Simulation summary

Compound	Symmetry	System	Method	Remark	Result	measured
BiGaSe₃	No. 11	-	r2SCAN+rVV10	with spin-orbit coupling	decomposition energy (negative if stable) 53 meV/atom	-
Y2CTe	P63/mmc	-	HSE06	-	HSE06 bulk modulus 92.9 GPa; shear modulus (HSE06) 63 GPa; Young's modulus E from the HSE06 hybrid functional 155 GPa	-
BaIr2In3	P6/mmm	(10-10) surface	r2SCAN+rVV10	perhaps lowered by a distortion	surface energy γ 0.93 J m⁻²	-
Cu₃Ho₂RbS₅	No. 63	-	r2SCAN+rVV10	-	mean atomic volume 19.9 Å³/atom	volume = 20.47 Å³/atom (153 K, diffraction)
HfMn2	P63/mmc	-	r2SCAN	-	ΔH_f -0.19 eV per atom	formation enthalpy = -61 kJ/mol (give or take 0.021, by direct synthesis calorimetry)
Al₂BeN₄Si	No. 7	-	r2SCAN+rVV10	-	ΔH_f -1.55 eV per atom	-
Fe₂Ir	No. 63	-	r2SCAN	-	K_0 221 GPa	-
cubic CdS	No. 216	-	the RPA on the bulk modulus (on r2SCAN's orbitals)	-	bulk modulus K calculated within the RPA 66 GPa	CdS (hexagonal, P63mc): bulk modulus = 59 GPa (polycrystal, 293 K)
Ga₂GeMgN₄	No. 31	-	r2SCAN	-	K_0 180 GPa	-
O₃SrV	No. 127	double counting: following, kelvin: 600, wavelength: 633	r2SCAN+DMFT at 600 K with no U on the anions	as a metal, which may be false	band gap in the paramagnetic state (DMFT optics) 0.0 eV; DMFT-calculated reflectivity R at λ = 633 nm 6 %	-
Pt₃Ta	No. 59	-	a learned potential, quasi-harmonic to first order, on a structure that the potential relaxed and DFT didn't	-	average linear thermal expansion coefficient at 300 K (machine-learning potential) 7.5 10⁻⁶/K; mean α_L (ML potential, 300–1000 K) 7.7 10⁻⁶/K; thermodynamic Grüneisen parameter at 300 K computed with a machine-learned interatomic potential 2.47; (∂P/∂T)_V at 300 K from a machine-learned interatomic potential 6.47 MPa/K; axial thermal expansivity along a at T = 300 K using a machine-learned force field 8.7 10⁻⁶/K; b-axis CTE at 300 K (ML potential) 5.5 10⁻⁶/K	-
ZrFe6Sn6	P6/mmm	(10-11) surface	r2SCAN	-	surface energy γ 1.06 J m⁻²	-
calcite-type ScBO3	R-3c	-	r2SCAN	-	computed energy band gap 4.81 eV	-
In₂Te	No. 164	-	r2SCAN+rVV10	-	net spin moment 0.00 μB/atom	-
SmBiS3	Pnma	-	HSE06	4f levels left out	computed minimum direct band gap 2.27 eV	-
Y3GaS6	Cmc21	-	r2SCAN	-	G-modulus 33 GPa; Young's modulus 85 GPa	-
BaS₃	No. 113	(102) surface plane	r2SCAN	-	surface energy γ 0.40 J m⁻²	-
antifluorite Rb₂Se	No. 225	-	the relaxation of a second structure type (r2SCAN)	-	DFT-calculated bandgap E_g of the rutile-type polymorph 1.53 eV	-
MoTaV	No. 74	(121) surface plane	r2SCAN	-	surface energy γ 3.17 J m⁻²	-
AgCo₂Tm₅	No. 140	-	revTPSS	-	mass density 10.31 g/cm^3; Fermi-level density of states 0.71 per eV per atom	-
BaSi4O9	P-6c2	-	r2SCAN+rVV10	-	G-modulus 82 GPa; Young's modulus 208 GPa	-
NaMgF3	Cmcm	-	r2SCAN	-	mass density 3.18 g/cm^3; decomposition energy (negative if stable) 28 meV/atom; cohesive energy (E_coh) 4.57 eV per atom	NaMgF3 (neighborite, Pnma): density = 3.03 g/cm³
wolframite-type ScTaO4	P2/c	(010) surface	r2SCAN	-	ionization energy 7.29 eV	-
β-NaFeO2-type MgN₂Si	-	-	r2SCAN	-	mass density 3.15 g/cm^3; decomposition energy (negative if stable) -215 meV/atom; cohesive energy (E_coh) 5.36 eV per atom	density = 3140 kg/m³ (ceramic, 300 K)
Bi₂O₂Ra₅	No. 123	-	r2SCAN+rVV10	-	net spin moment 0.00 μB/atom	-
Na3FeO3	P21/c	-	r2SCAN+U	-	K_0 67 GPa	-
Chevrel-phase Mo₆Se₈Sr	-	-	r2SCAN	-	net spin moment 0.00 μB/atom	-
CaLiSb	No. 216	-	r2SCAN	-	G-modulus 16 GPa; Young's modulus 40 GPa	-
tetragonal InTe₂Tl	-	-	HSE06	-	HSE06 bulk modulus 21 GPa; shear modulus (HSE06) 12 GPa; Young's modulus E from the HSE06 hybrid functional 31 GPa	bulk modulus = 19.4 GPa (tetragonal TlSe-type (B37), powder, high-pressure synchrotron XRD)
hilgenstockite (Ca₄O₉P₂)	-	-	r2SCAN	-	G-modulus 45 GPa; Young's modulus 115 GPa	-
Ba₅Mn₄O₂₁Y₈	No. 87	(110) surface plane	r2SCAN	-	ionization energy 2.35 eV	-
cubic perovskite MgO₃Sn	-	-	HSE06	-	computed energy band gap 2.45 eV	MgO3Sn (phase not stated): optical gap = 3.38 eV (film, direct allowed, spray-deposited from 1:1 Mg:Sn solution, annealed at 500 C, Tauc plot)